{"formula": "Au2CuInSn4", "sg": "#10", "xc": "PBEsol", "E_f [eV per atom]": -0.10}
{"formula": "RbScSiO4", "sg": "#173", "xc": "LDA", "remark": "doubtful: it includes the strain energy of another functional's geometry", "E_f [eV per atom]": -3.11}
{"formula": "HfZrN2", "sg": "Fdd2", "xc": "PBEsol", "E_f [eV per atom]": -1.93}
{"formula": "CuPt-ordered GaAs0.5Sb0.5", "xc": "r2SCAN", "remark": "doubtful: it includes the strain energy of another functional's geometry", "E_f [eV per atom]": -0.30}
{"formula": "TiNbVSi6", "sg": "#3", "xc": "r2SCAN", "E_f [eV per atom]": -0.49}
{"formula": "K2Li2OI2", "sg": "#139", "xc": "SevenNet-0 (machine-learned potential)", "E_f [eV per atom]": -1.38}
{"formula": "BiTe", "sg": "R-3m", "lab value": "BiTe (P-3m1): formation enthalpy = -34 kJ/mol (298 K, EMF of concentration cells)", "xc": "PET-OMat-S (machine-learned potential)", "remark": "doubtful: it includes the strain energy of another functional's geometry", "E_f [eV per atom]": -0.04}
{"formula": "TiTaCN", "sg": "P4/mmm", "xc": "PET-MAD-S 1.6 (machine-learned potential)", "E_f [eV per atom]": -1.30}